- Zr₃AgZn₂ (No. 123), substitutional vanadium on the zirconium site (13-fold site), 1 in 12: PBEsol+DMFT maximum long-time d-shell magnetic moment in the paramagnetic phase 1.983 μB, instantaneous d-shell moment (maximum over sites) 2.686 μB
- ZrNbTe₄ (No. 12), neutral niobium vacancy, 36-atom cell: r²SCAN+D3(BJ) mean density of states in a window of roughly ±0.4 eV centred on E_F 0.480 states/eV per atom
- PdTeI (No. 131), (001) surface, 8.4 Å film: HSE06 hybrid DFT WF 4.83 eV
- Hg2ZnO3 (Cmc21): DFT (PBEsol) (remark: without LO-TO splitting) highest phonon wavenumber at q = 0 (without LO–TO splitting) 508 cm^-1
- TiPt₄Ni₃Si₈ (No. 6), substitutional gold on the platinum site (site 2 of 4), 1 in 8: r2SCAN meta-GGA cell length a 5.947 Å, lattice constant b 3.519 Å, lattice parameter c 10.85 Å, mean dopant–neighbour distance over the 10 closest atoms 2.700 Å, per-atom volume change ΔV/V_0 0.751 %
- Nb₄CuGaC₂ (No. 187), (112̄0) surface, 6.2 Å film: DFT (PBEsol) surface energy 2.61 J m⁻²
- Hf₂PdGe₂ (No. 127), substitutional arsenic on the germanium site, 1 in 12: BEEF-vdW (remark: doubtful: it includes the strain energy of another functional's geometry) substitutional energy 0.10 eV
- gupeiite (Fe₃Si): DFT (PBEsol) net magnetic moment μ 1.18 μB/atom [experiment: saturation moment per atom 1.2 μB (saturation magnetization)]
- Pd3NiSi4 (Pm), neutral Si-on-Pd antisite (site 3 of 3), 32-atom cell: MS0 mean density of states in a window of roughly ±0.4 eV centred on E_F 0.287 states/eV per atom
- CuAu-ordered CuInS₂, substitutional germanium on the indium site, 1 in 8: DFT (PBEsol) (remark: doubtful) net μ_spin per cell 0.077 μB, largest atomic spin magnetic moment 0.010 μB
- Hf₄NbN₅ (No. 87): SevenNet-l3i5 (machine-learned potential) Voigt–Reuss–Hill shear modulus 105.5 GPa, E_Hill 281.2 GPa, elastic constant C11 466.6 GPa, elastic constant C12 197.5 GPa, elastic constant C13 170.5 GPa, elastic constant C33 511.0 GPa
- Pt5Al3 (Pbam): HISS mean density of states in a window of roughly ±0.4 eV centred on E_F 0.218 states/eV per atom